First-principles data

Q: What does GLLB-SC give for tetragonal CdLi₂Se₄Si (I4̄)?
A: The electron effective mass is 0.30 electron masses.

In the lab, LaO3Sc (Pnma) shows a volume of 13.31 Å³/atom (diffraction).
Task: estimate the MS2 result for rhombohedral LaO₃Sc (R3̄c).
Answer: volume 13.3 Å³ per atom

Q: What does LDA give for orthorhombic Be₂SeTe₄Zn₃ (Imm2)?
A: The density is 5.618 g/cm³, the mean distance to the nearest neighbour is 2.465 Å, the lattice constant a is 4.057 Å, the lattice constant b is 4.065 Å, the lattice constant c is 28.80 Å and the mean distance from the Be site to its 4 nearest neighbours is 2.407 Å.

Q: What does GGA-PBEsol give for tetragonal AlAs₃In₂ (I4̄m2)?
A: The lowest optical phonon at the zone centre (negative if imaginary) is 46.68 cm⁻¹.

As measured, Co2P2Sr (I4/mmm) has a volume of 16.71 Å³/atom (diffraction).
Task: estimate the CHGNet 0.3.0 (machine-learned potential) result for tetragonal Co₂P₂Sr (I4/mmm).
Answer: volume 16.5 Å³ per atom

Task: estimate the LDA result for cubic BaO₃Ti (-3% uniaxial deformation along [111]).
Answer: energy relative to the unstrained cell 12.19 meV/atom and uniaxial stress, positive in tension -10.76 GPa

Task: estimate the PW91 result for NiPdSi (F-43m).
Answer: formation energy -0.44 eV per atom

Q: What does SevenNet-0 (machine-learned potential) give for tetragonal AgCoCu₆ (P4/mmm)?
A: The shear modulus (Hill average) is 34.70 GPa, the Young's modulus (Hill average) is 95.38 GPa, the elastic constant C11 is 156.4 GPa, the elastic constant C12 is 112.7 GPa, the elastic constant C13 is 113.8 GPa and the elastic constant C33 is 144.6 GPa.

Task: estimate the GGA-PBEsol result for Au2Ag3In5Sn2 (Cm) (-1% biaxial strain in the (001) plane).
Answer: longest distance from Sn to its first shell of neighbours 3.545 Å

Q: What does GGA-PBE give for tetragonal Br₆K₂PbSn (P4/mmm)?
A: The electron effective mass is 0.18 electron masses.

Task: estimate the GGA-PBEsol result for TaSbV2O10 (P4) (-0.8% biaxial strain in the (001) plane).
Answer: volume 12.5 Å³ per atom

Q: What does GGA-PBE give for Ca2AuScO4 (P4/mmm)?
A: The density is 5.662 g/cm³, the mean distance to the nearest neighbour is 2.231 Å, the lattice constant a is 4.218 Å, the lattice constant c is 6.366 Å and the mean distance from the Sc site to its 4 nearest neighbours is 2.109 Å.

Task: estimate the GGA-PBEsol result for ZrTi2N3 (P2/m) (-1.2% uniaxial strain along [010]).
Answer: density of states within about 0.4 eV of the Fermi level 0.397 states/eV per atom, energy relative to the unstrained cell 1.993 meV/atom and uniaxial stress, positive in tension -4.996 GPa

Q: What does PBE+D3(BJ) give for trigonal Cd₇HgS₆Te₂ (P3m1) (biaxially strained by +1% in the (0001) plane)?
A: The volume is 27.3 Å³ per atom.

Task: estimate the GGA-PBEsol result for tetragonal CoFe₉Pd₂ (P4/mmm) (+1.5% (001) biaxial strain, out-of-plane dimension fixed).
Answer: computed band gap 0.00 eV

Task: estimate the GGA-PBE result for monoclinic In₂O₃S₃V₂ (C2) (+1.6% (001) biaxial strain, out-of-plane dimension fixed).
Answer: mean distance to the nearest neighbour 2.164 Å, shortest distance from O to its first shell of neighbours 1.906 Å and longest distance from O to its first shell of neighbours 2.159 Å

Q: What does MACE-MPA-0 (machine-learned potential) give for ZrNiSi2 (Pmn21) (-0.5% biaxial strain in the (010) plane)?
A: The volume is 14.2 Å³ per atom.

Q: What does GGA-PBE give for rhombohedral Ge₄Sn (R3m) (biaxially strained by +1.2% in the (010) plane)?
A: The volume is 26.8 Å³ per atom.

Task: estimate the RPBE result for monoclinic Al₆As₂PSb₃ (Pm).
Answer: electron effective mass 0.20 electron masses

Task: estimate the GGA-PBEsol result for a sheet of CdNi2Br6 (+2% uniaxial strain in its plane, at right angles to a shortest lattice vector).
Answer: magnetic moment 0.44 μB per atom

Task: estimate the GGA-PBE result for FeAg (R-3m).
Answer: lattice constant a 2.748 Å, lattice constant c 13.88 Å, density 8.984 g/cm³, mean distance to the nearest neighbour 2.748 Å, shortest distance from Fe to its first shell of neighbours 2.748 Å and longest distance from Fe to its first shell of neighbours 2.805 Å

In experiments on MoSSe (Janus 2H-type monolayer, P3m1), the highest zone-centre phonon is 444 cm⁻¹ (monolayer, 10 K, Raman).
Task: estimate the LDA result for trigonal MoSSe (P3̄m1) (remark: without LO-TO splitting).
Answer: highest zone-center phonon 446 cm⁻¹

Task: estimate the GGA-PBEsol result for tetragonal Co₇Mn (P4/mmm).
Answer: formation energy 0.06 eV per atom

Task: estimate the GGA-PBEsol result for Ca3Ag3AsP2 (P-62c).
Answer: transverse speed of sound in a polycrystal 2.886 km/s and elastic Debye temperature 353.7 K

Task: estimate the GGA-PBEsol result for cubic GeSn (F4̄3m) (remark: without LO-TO splitting).
Answer: highest zone-center phonon 227 cm⁻¹

Task: estimate the GGA-PBEsol result for defect chalcopyrite Ga₂HgS₄ (+2% uniaxial deformation along [001]).
Answer: static dielectric constant 11.5

Q: What does AM05 give for cubic CInMn₃ (Pm3̄m)?
A: The computed band gap is 0.00 eV.

Task: estimate the GGA-PBE result for tetragonal CN₂Nb₄ (I4/mmm).
Answer: volume 12.2 Å³ per atom

Experiment gives BN (hexagonal layered, P63/mmc) a smallest direct gap of 6.36 eV (film, 300 K, photocurrent excitation spectroscopy).
Task: estimate the GW (G0W0 from PBE) result for cubic BN (F4̄3m) (biaxially strained by +3% in the (111) plane).
Answer: computed smallest direct gap 10.37 eV

As measured, unstrained Lu2O3 (Ia-3) has a band gap of 5.5 eV.
Q: What does GGA-PBE give for trigonal Lu₂O₃ (P3̄m1) (lattice parameters set to La₂O₃ values)?
A: The computed band gap is 2.54 eV.

Q: What does HSE06@PBE give for trigonal AsInO₄ (P3₁21)?
A: The computed smallest direct gap is 4.308 eV.

Task: estimate the rSCAN result for α-AlF₃.
Answer: electron effective mass 0.55 electron masses